Within r²SCAN, Ni11Fe4S16 (I-42m) is found to have a maximum magnetic moment on an individual atom of 3.18 Bohr magnetons, a magnetisation μ_0M of 0.00 T, an absolute value of the spin polarization at E_F of 80 % and a FM stabilisation energy against the most favourable competing order of 25 meV per magnetic atom. Within r²SCAN+rVV10, vanadium trichloride (VCl₃) (R-3, No. 148) (remark: the magnetic order is undecided) is found to have a maximum magnetic moment on an individual atom of 1.72 Bohr magnetons, a magnetisation μ_0M of 0.26 T and a FM stabilisation energy against the most favourable competing order of 1 meV per magnetic atom. Within r²SCAN+rVV10, TlAgMnTe2 (I-4m2) is found to have a maximum magnetic moment on an individual atom of 4.30 Bohr magnetons, a magnetisation μ_0M of 0.00 T and a FM stabilisation energy against the most favourable competing order of -87 meV per magnetic atom. CrMoF5 (P-1) was studied in r²SCAN+U, where its maximum magnetic moment on an individual atom equals 2.41 Bohr magnetons, its magnetisation μ_0M equals 0.00 T and its FM stabilisation energy against the most favourable competing order equals -211 meV per magnetic atom. Fe₂MnS₄ (C2, No. 5) was studied in r²SCAN, where its maximum magnetic moment on an individual atom equals 3.99 Bohr magnetons and its magnetisation μ_0M equals 0.00 T. GaMg₂Y (Cmcm, No. 63) was studied in r²SCAN, where its maximum magnetic moment on an individual atom equals 0.10 Bohr magnetons, its magnetisation μ_0M equals 0.04 T, its absolute value of the spin polarization at E_F equals 1 % and its FM stabilisation energy against the most favourable competing order equals 8 meV per magnetic atom. Within r²SCAN+U+rVV10, Br₄SV₂ (C2/c, No. 15) is found to have a maximum magnetic moment on an individual atom of 1.82 Bohr magnetons, a magnetisation μ_0M of 0.00 T and a FM stabilisation energy against the most favourable competing order of -4 meV per magnetic atom. CaCrF7 (Imma) was studied in r²SCAN+U (remark: the magnetic order is undecided), where its maximum magnetic moment on an individual atom equals 0.86 Bohr magnetons, its magnetisation μ_0M equals 0.08 T and its FM stabilisation energy against the most favourable competing order equals 0.0 meV per magnetic atom. Ca₂Mn₂PdSb₄ (P4mm, No. 99) was studied in r²SCAN, where its maximum magnetic moment on an individual atom equals 4.08 Bohr magnetons, its magnetisation μ_0M equals 0.00 T, its absolute value of the spin polarization at E_F equals 0.0 % and its FM stabilisation energy against the most favourable competing order equals -220 meV per magnetic atom. Within r²SCAN, BGdRh₄ (P6/mmm, No. 191) is found to have a maximum magnetic moment on an individual atom of 7.07 Bohr magnetons and an absolute value of the spin polarization at E_F of 4 %. ClFFe (Pmmn, No. 59) was studied in r²SCAN+rVV10, where its maximum magnetic moment on an individual atom equals 3.35 Bohr magnetons, its magnetisation μ_0M equals 0.00 T and its FM stabilisation energy against the most favourable competing order equals -16.6 meV per magnetic atom. Within r²SCAN+U, MnNiO₅P (C2/c, No. 15) (remark: the magnetic order is undecided) is found to have a maximum magnetic moment on an individual atom of 3.41 Bohr magnetons, a magnetisation μ_0M of 0.27 T and a FM stabilisation energy against the most favourable competing order of -7 meV per magnetic atom. In experiments on LiFeO2 (tetragonal, I41/amd), the ordered moment is 4.5 μB (for Fe, 77 K). lithium iron dioxide (LiFeO₂) (P4₁2₁2, No. 92) was studied in GGA-PBE, where its maximum magnetic moment on an individual atom equals 3.26 Bohr magnetons, its magnetisation μ_0M equals 0.00 T and its FM stabilisation energy against the most favourable competing order equals -572 meV per magnetic atom. NbO₄V (I4₁, No. 80) was studied in r²SCAN+rVV10, where its maximum magnetic moment on an individual atom equals 1.46 Bohr magnetons, its magnetisation μ_0M equals 0.35 T and its FM stabilisation energy against the most favourable competing order equals 13.7 meV per magnetic atom. As measured, NpSb (Fm-3m) has an ordered moment of 2.5 μB (polycrystal, for Np). Within GGA-PBE, NpSb (Fm-3m) is found to have a maximum magnetic moment on an individual atom of 3.70 Bohr magnetons, a magnetisation μ_0M of 0.76 T, an absolute value of the spin polarization at E_F of 98 % and a FM stabilisation energy against the most favourable competing order of 9.1 meV per magnetic atom. Experimentally, I3RbV (P63/mmc) has an ordered moment of 1.4 μB (for V, extrapolated to 0 K). Within GGA-PBE, I₃RbV (P6₃/mmc, No. 194) is found to have a maximum magnetic moment on an individual atom of 2.51 Bohr magnetons, a magnetisation μ_0M of 0.00 T and a FM stabilisation energy against the most favourable competing order of -106 meV per magnetic atom.